Simulation summary

orthorhombic KTiSiO4F (No. 33) by HSE06 hybrid DFT => calculated minimum direct band gap 4.84 eV
rhombohedral Nb3BN (No. 148), (10-14) face by r2SCAN meta-GGA => work function Φ 2.96 eV
hexagonal CaAl3 (No. 194) by r2SCAN meta-GGA => crystal density 2.48 g/cc, energy above the convex hull of competing phases 11 meV per atom, E_coh per atom 3.48 eV atom⁻¹, density of states at the Fermi level 0.40 per eV per atom
Ag2In2Mo9S11 (C2/c) by HSE06 hybrid DFT => calculated band gap E_g 1.28 eV
hexagonal pentatitanium trisilicide, spin-orbit: if heavy by r2SCAN meta-GGA => Allen–Dynes logarithmic average frequency 24.0 meV, r2SCAN λ⟨ω²⟩ with spin-orbit correction where applied 199 meV²
Mn15WO32 (Fmmm) by r2SCAN+U (remark: the magnetic order is undecided) => largest atom-resolved magnetic moment 2.76 μ_B, spontaneous magnetization 0.07 T, magnitude of the spin polarisation of the Fermi-level density of states 18 %, energy gain of the FM state over the most stable alternative spin configuration -5 meV per magnetic atom
tetragonal K5Fe8S10 (No. 87) by r2SCAN meta-GGA => crystal density 3.34 g/cc, energy above the convex hull of competing phases -7 meV per atom, E_coh per atom 4.03 eV atom⁻¹
cubic boron arsenide (No. 216) by a fit to the RPA's screening (on r2SCAN's bands) => screening parameter 1.36 Å⁻¹
La2CuSbSe4S (Pnma) by r2SCAN+rVV10 => crystal density 6.17 g/cc, E_coh per atom 4.68 eV atom⁻¹
cubic Cu3Sn (No. 221) by r2SCAN+rVV10 => shear modulus 48.9 GPa, tensile modulus 131 GPa [expt.: Cu3Sn (Pmmn): shear modulus 41.69 GPa (293 K, from Young's modulus and Poisson's ratio measured in compression); Cu3Sn (phase not stated): Young's modulus 133 GPa (296 K)]
orthorhombic rhodium vanadate (No. 30), no spin by r2SCAN+U => crystal density 6.00 g/cc
Sc2Se2S (R-3m), temperature: 300 by r2SCAN+rVV10 => lattice thermal conductivity along [001] at 300 K obtained by solving the BTE with r2SCAN force constants 1.20 W/(m K)